Simulation summary

According to DFT-PBE, trimanganese silicide (Mn3Si) in No. 223 has a theoretical VBM–CBM gap of 0.00 eV. In the lab, Mn3Si (Fm-3m) shows a band gap of 0 eV (metallic, no gap).

At the DFT (r2SCAN) level, NiFeS4 in No. 14 shows a site magnetic moment (max.) of 1.23 μ_B, a magnetic polarization J of 0.00 T and an energy of the lowest non-ferromagnetic order relative to the ferromagnetic state of -60 meV per magnetic atom.

At the DFT (r2SCAN) level, Fe2UO6 in P-31c shows a site magnetic moment (max.) of 3.87 μ_B, a magnetic polarization J of 0.00 T and an energy of the lowest non-ferromagnetic order relative to the ferromagnetic state of -220 meV per magnetic atom.

At the r²SCAN+U level, Li5Fe2O7 in No. 9 shows a theoretical VBM–CBM gap of 0.65 eV.

According to r²SCAN+U, LiCo2CrO4 in C2/m has a volume per atom of 9.2 Å^3/atom.

At the r²SCAN+rVV10 level, La2CuInSe5 in No. 36 shows a shear modulus of elasticity of 32 GPa and an elastic modulus of 83 GPa.

According to r²SCAN+U, Co3Al3Cr2O12 in R3 has a theoretical VBM–CBM gap of 2.15 eV.

According to r²SCAN+U, RbTiF5 in No. 176 has a magnetization M of 0.00 μB per atom.

At the r²SCAN+rVV10 level, BeGaReO6 in No. 1 shows an E_form of -2.04 eV/atom.

At the hybrid DFT (HSE06) level, HgIBr in P21 shows a theoretical VBM–CBM gap of 2.87 eV. In the lab, HgIBr (alloy, Cmc21) shows a band gap of 2.7 eV (approximate absorption edge from UV-vis diffuse reflectance).

At the r²SCAN+rVV10 level, CsRbO in No. 216 shows a density of 4.74 g/cm3, a decomposition energy ΔE_d (compound minus competing phases) of 37 meV atom⁻¹ and a cohesive energy E_c of 2.61 eV/atom.

According to hybrid DFT (HSE06), GaSiCl3 in P2/m has a theoretical E_g^dir of 1.78 eV.

According to r²SCAN+U, BaMn4O5 in No. 71 has a site magnetic moment (max.) of 4.20 μ_B, a magnetic polarization J of 0.00 T and an energy of the lowest non-ferromagnetic order relative to the ferromagnetic state of -74 meV per magnetic atom.

At the hybrid DFT (HSE06) level, NaBaP in No. 189 shows a volume per atom of 28.3 Å^3/atom. Experimentally, it has a volume of 28.37 Å³/atom (diffraction).

At the hybrid DFT (HSE06) level, RbCdSb in P-6m2 shows a theoretical VBM–CBM gap of 0.62 eV.

According to r²SCAN fit to orders, K8Ni2Mo3O16 in No. 5 (transition: Curie) has a T_C^MFA (total-energy mapping) of 104 K, a Weiss temperature θ from a fit to spin-configuration energies of 104 K and a spin-wave bandwidth from exchange constants fitted to magnetic orderings of 127 meV.

At the DFT-PBE level, Cs2AuTaSe4 in No. 70 shows a theoretical VBM–CBM gap of 1.67 eV.

According to DFT (r2SCAN), Li3(CN2)(N3) in No. 2 has a density of 1.74 g/cm3, a decomposition energy ΔE_d (compound minus competing phases) of 58 meV atom⁻¹ and a cohesive energy E_c of 4.49 eV/atom.

At the DFT (r2SCAN) level, GeW3O8 in P3m1 shows a density of 9.95 g/cm3, a decomposition energy ΔE_d (compound minus competing phases) of 109 meV atom⁻¹ and a cohesive energy E_c of 6.20 eV/atom.

At the DFT (r2SCAN) level, Re6SiB2 in No. 60 shows a volume per atom of 12.2 Å^3/atom.

At the DFT (r2SCAN) level, VMoC2 in No. 194 shows a site magnetic moment (max.) of 0.63 μ_B, a magnetic polarization J of 0.00 T, a magnitude of the spin polarisation P at the Fermi energy of 0.0 % and an energy of the lowest non-ferromagnetic order relative to the ferromagnetic state of -13 meV per magnetic atom.

According to hybrid DFT (HSE06), rubidium hexafluoroniobate(V) (RbNbF6) in No. 225 has a theoretical E_g^dir of 7.90 eV, a density of 2.28 g/cm3 and a decomposition energy ΔE_d (compound minus competing phases) of -77 meV atom⁻¹.

According to hybrid DFT (HSE06), La2PtN2 in No. 139 has a theoretical E_g^dir of 0.19 eV and a density of 9.39 g/cm3.

At the DFT (r2SCAN) level, Li2InAlS4 in No. 82 shows a density of 2.77 g/cm3, a decomposition energy ΔE_d (compound minus competing phases) of 1 meV atom⁻¹ and a cohesive energy E_c of 3.92 eV/atom.